Simulation summary

crystal, symmetry, case, theory, remark, V/N [Å^3/atom], expt.
HgMgS2, R3m, -, PBEsol, -, 24.0, -
GaPt2Ca2, "Immm, No. 71", -, PET-OMat-S (machine-learned potential), -, 21.7, -
manganese aluminium boride MAB phase, -, "spin spiral, turn angle 120°", LDA, doubtful, 8.6, Mn2AlB2 (Cmmm): volume 9.35 Å³/atom (diffraction)
NiTi3S6, "R-3, No. 148", ε_biax = +1.6% in the (0001) plane, AM05, -, 16.6, unstrained NiTi3S6 (R-3): volume 16.95 Å³/atom (diffraction)
SnAg2MgSe4, "I-4, No. 82", -, HSE06, -, 27.6, -
Mo4NbAl3, "P4/mmm, No. 123", ε_biax = -1% in the (100) plane, PBEsol, -, 15.2, -
Ca3BaLiB3N6, "R-3m, No. 166", -, r2SCAN, -, 13.6, -
HfBaAs2O8, "P-3m1, No. 164", -, CHGNet 0.3.0 (machine-learned potential), -, 17.1, -